Computed values

Within DFT-r2SCAN, perovskite NiKF3 (Pm-3m) is found to have a largest spin moment on one atom of 1.681 μB. In the lab, NiKF3 (Pm-3m) shows an ordered moment of 2.2 μB (cubic, for Ni, 4.2 K).
Within DFT-PBEsol, a (001)-oriented wolframite-type WNiO4 surface (4.9 Å thick) (remark: not the ground state) is found to have a largest spin moment on one atom of 1.438 μB.
Within PBE+U, NiK2O2 (I4/mmm) (at a (001) biaxial strain of -1%) is found to have a largest spin moment on one atom of 1.397 μB.
HfVO4 (P21) was studied in PBE+U, where its largest spin moment on one atom equals 1.060 μB.
spinel CdCr2S4 (Fd-3m) was studied in BLYP, where its largest spin moment on one atom equals 3.050 μB. Measurements on it find an ordered moment of 3 μB (normal cubic spinel, single crystal, for Cr, 2 K, SQUID magnetometry).
AlCr4CuTe8 (I-4m2) was studied in HSEsol, where its largest spin moment on one atom equals 3.252 μB.
Mn substituting for Ru in marcasite-type RuAs2 (Pnnm) (1 in 8) was studied in DFT-PBE, where its largest spin moment on one atom equals 1.252 μB.
H4MnO2BrCl (Cm) was studied in DFT (LDA), where its largest spin moment on one atom equals 4.089 μB.